{"compound": "magnesium tin oxide MgSn2O3", "system": "2D form", "method": "r2SCAN", "electron affinity [eV]": 2.6}
{"compound": "Ge3Si2C7", "space_group": "Cm", "system": "(100) in-plane biaxial strain of +2.4%, no out-of-plane cell relaxation", "method": "PET-MAD-S 1.6 (machine-learned potential)", "E(ε) − E(0) [meV/atom]": 16.56, "average in-plane stress (σxx + σyy)/2 (tensile > 0) [GPa]": 9.559}
{"compound": "α-magnesium chloride", "space_group": "R-3m", "system": "(0001)-plane biaxial strain: +3%", "method": "HSE06@PBE", "computed lowest direct band-gap energy E_dir [eV]": 6.525, "experimental value": "unstrained MgCl2 (R-3m): band gap 9.2 eV"}
{"compound": "FeCo3PdNi3", "space_group": "P-4m2", "system": "-1.2% uniaxial strain along [001]", "method": "SevenNet-0 (machine-learned potential)", "average volume per atom [Å³/atom]": 11}
{"compound": "alpha-PbO", "space_group": "P4/nmm", "method": "PET-OMat-S+D3(BJ) (machine-learned potential)", "lowest ω_opt(Γ) (< 0 if imaginary) [cm-1]": 80.10}
{"compound": "tantalum tetratelluride", "space_group": "P4/mcc", "method": "LAK", "remark": "doubtful: it includes the strain energy of another functional's geometry", "ΔHf [eV per atom]": -0.2}
{"compound": "strontium tin zirconium oxide SrSnZr2O6", "space_group": "Pmm2", "method": "PBE", "electron effective mass [mₑ]": 0.80}
{"compound": "TeSO6", "space_group": "R-3", "system": "at 1.5 GPa", "method": "TPSS", "average volume per atom [Å³/atom]": 10}
{"compound": "GeSb2S4", "space_group": "I-4m2", "method": "LDA", "remark": "doubtful: it includes the strain energy of another functional's geometry", "energy relative to the R3m phase [meV/atom]": 21.38}
{"compound": "TaSTe", "space_group": "R3m", "method": "LDA", "average volume per atom [Å³/atom]": 21}
{"compound": "magnesium zinc tin oxide MgZnSn2O6", "space_group": "R3", "system": "(11-20)-plane biaxial strain: +2%", "method": "SevenNet-0 (machine-learned potential)", "average volume per atom [Å³/atom]": 12}
{"compound": "Fe4PtNi3", "space_group": "C2/m", "system": "+1% biaxial strain in the (001) plane", "method": "PBEsol", "magnetization M [μB per atom]": 1.6}
{"compound": "intermetallic WCo7", "space_group": "Pmm2", "method": "r2SCAN", "remark": "doubtful: it includes the strain energy of another functional's geometry", "ΔHf [eV per atom]": 0.1}
{"compound": "GaSb3Te6", "system": "sheet", "method": "PBE", "mean nearest-neighbour distance [Å]": 2.956, "vertical distance between the top and bottom atoms [Å]": 7.304, "a-axis length [Å]": 4.270, "b [Å]": 7.321, "⟨d⟩ from the Ga site to its 6 NNs [Å]": 2.945}
{"compound": "zinc metastannate", "space_group": "C2/m", "method": "PBE0@PBE", "computed lowest direct band-gap energy E_dir [eV]": 3.091, "experimental value": "ZnSnO3 (R-3): band gap 3.7 eV (powder, optical absorption)"}
{"compound": "Na2Zn2CSe", "space_group": "P4mm", "method": "PET-OMat-S (machine-learned potential)", "ΔHf [eV per atom]": 0.0}
{"compound": "Ta3SbN4O4", "space_group": "Cm", "method": "PBEsol", "ΔHf [eV per atom]": -1.6}
{"compound": "hexagonal yttrium orthoaluminate", "system": "under uniaxial strain of -0.8% in the [1-100] direction", "method": "PBEsol", "average volume per atom [Å³/atom]": 12, "experimental value": "unstrained YAlO3 (P63/mmc): volume 12.34 Å³/atom (diffraction)"}
{"compound": "Mo4S5Se3", "space_group": "P3m1", "system": "(0001)-plane biaxial strain: -1%", "method": "LDA", "computed lowest direct band-gap energy E_dir [eV]": 0.956}
{"compound": "TaNbCN", "space_group": "R3m", "method": "PBEsol", "D_calc [g/cm^3]": 11.49, "mean nearest-neighbour distance [Å]": 2.179, "a-axis length [Å]": 3.127, "length of lattice vector c [Å]": 15.36, "minimum pair distance r_min around Nb sites [Å]": 2.166}
{"compound": "strontium niobium titanium oxide Sr2NbTiO6", "space_group": "P4/mmm", "system": "at a pressure of 12 GPa", "method": "PBE", "computed energy band gap [eV]": 0.0}
{"compound": "cubic BaZrO3", "space_group": "Pm-3m", "system": "-1.5% biaxial strain in the (001) plane", "method": "CHGNet 0.3.0+D3(BJ) (machine-learned potential)", "E(ε) − E(0) [meV/atom]": 7.068, "average in-plane stress (σxx + σyy)/2 (tensile > 0) [GPa]": -5.124}
{"compound": "magnesium indium aluminum oxide MgInAlO4", "space_group": "R3m", "system": "under uniaxial strain of +1.2% in the [0001] direction", "method": "PBEsol", "a-axis length [Å]": 3.274, "length of lattice vector c [Å]": 25.47, "D_calc [g/cm^3]": 4.849, "mean nearest-neighbour distance [Å]": 1.952, "smallest first-neighbour distance of oxygen [Å]": 1.874, "longest center-to-vertex distance in the O coordination polyhedron [Å]": 2.184}
{"compound": "In2LiGe", "space_group": "F-43m", "method": "PBE", "remark": "doubtful", "DOS near EF (about ±0.2 eV) [states/eV per atom]": 0.533, "mean carrier speed at the Fermi energy [10⁵ m/s]": 7.374}
{"compound": "indium gallium aluminum antimonide In2GaAl2Sb5", "space_group": "Cm", "system": "(001)-plane biaxial strain: -4.5%", "method": "PET-MAD-S 1.6 (machine-learned potential)", "E(ε) − E(0) [meV/atom]": 32.05, "average in-plane stress (σxx + σyy)/2 (tensile > 0) [GPa]": -3.786}
{"compound": "intermetallic La2Co3", "space_group": "Cmce", "method": "optB88-vdW", "magnetization M [μB per atom]": 0.3}
{"compound": "lanthanum lutetium aluminum oxide LaLuAl2O6", "space_group": "R32", "method": "PBEsol", "average volume per atom [Å³/atom]": 10}
{"compound": "Al4TeSeS2", "space_group": "P3m1", "method": "MACE-MPA-0+D3(BJ) (machine-learned potential)", "bulk modulus K [GPa]": 27}
{"compound": "WReO6", "space_group": "Pmma", "system": "+3% uniaxial strain along [100], other dimensions held", "method": "PBEsol", "mean nearest-neighbour distance [Å]": 1.894, "smallest first-neighbour distance of tungsten [Å]": 1.887, "longest center-to-vertex distance in the W coordination polyhedron [Å]": 1.944}
{"compound": "SnSSe", "space_group": "P-3m1", "method": "LDA", "computed energy band gap [eV]": 0.4, "experimental value": "SnSSe (alloy, P-3m1): band gap 1.59 eV (nanostructure, diffuse reflectance)"}
{"compound": "intermetallic ScTiCo4", "space_group": "F-43m", "method": "PBEsol", "D_calc [g/cm^3]": 7.452, "mean nearest-neighbour distance [Å]": 2.482, "a-axis length [Å]": 6.641, "⟨d⟩ from the Ti site to its 16 NNs [Å]": 2.784}
{"compound": "Mg3ZnO4", "space_group": "R-3m", "method": "PBE", "electron effective mass [mₑ]": 0.33}